Q: What does PET-OMAD-S (machine-learned potential) give for Ta2O5 (space group Cmmm) (+1% uniaxial strain parallel to [010])?
A: The atomic volume is 14 Å3/atom.
In the lab, unstrained Ta2O5 (Pmmm) shows a volume of 12.73 Å³/atom (diffraction).

Task: estimate the GGA-PBE result for TiTaCN (space group P4/mmm).
Answer: atomic volume 10 Å3/atom

Q: What does HSE06 hybrid DFT give for a sheet of GaSe?
A: The valence band maximum below the vacuum level is 6.4 eV.

Q: What does GGA-PBE give for Sr2ZrTiO6 (space group P4mm)?
A: The calculated direct band gap is 2.359 eV.

Task: estimate the GGA-PBEsol result for NiAs-type TiAs (space group P63/mmc) (remark: without LO-TO splitting).
Answer: highest-frequency Γ mode without LO–TO splitting 284 cm⁻¹

Task: estimate the GFN1-xTB (tight binding) result for Si4Ge3Sn (space group Pm).
Answer: atomic volume 24 Å3/atom

Q: What does PET-OMAD-S (machine-learned potential) give for CoPdSbAs (space group Pmm2) (ε_biax = +1.2% in the (001) plane)?
A: The atomic volume is 17 Å3/atom.

Task: estimate the DFT-LDA result for CuSnO2 (space group P4mm) (+3% uniaxial strain parallel to [100]).
Answer: atomic volume 15 Å3/atom

Q: What does GGA-PBEsol give for Co3Fe (space group Pm-3m)?
A: The incompressibility is 221 GPa.

Task: estimate the GGA-PBE result for CdTe (space group P63/mmc).
Answer: D(E) averaged from about 0.2 eV below to about 0.2 eV above E_F 0.203 states/eV per atom and average Fermi velocity 4.895 10⁵ m/s

Q: What does vdW-DF-cx give for LaYAl2O6 (space group R32) (-1.2% uniaxial strain parallel to [0001])?
A: The hole eff. mass (directional harmonic avg.) is 0.979 m0.

Q: What does GGA-PBE give for DyCoB4 (space group Pbam)?
A: The atomic volume is 9 Å3/atom.

Task: estimate the DFT-LDA result for CoPt2Ni (space group Cmmm) (remark: not the ground state).
Answer: magnetic moment per atom 0.0 Bohr magnetons per atom

Task: estimate the GGA-PBEsol result for NaMg4LaBi4 (space group P2/m).
Answer: hole eff. mass (directional harmonic avg.) 0.159 m0

Q: What does GGA-PBE give for Ru2Ni (space group P-3m1)?
A: The frequency of the lowest Γ-point optical mode (negative values denote imaginary frequencies) is 102.3 cm⁻¹.

Q: What does GW (G0W0 from PBE) give for RbMgF3 (space group Pm-3m) (using the KMgF3 cell parameters)?
A: The calculated direct band gap is 11.96 eV.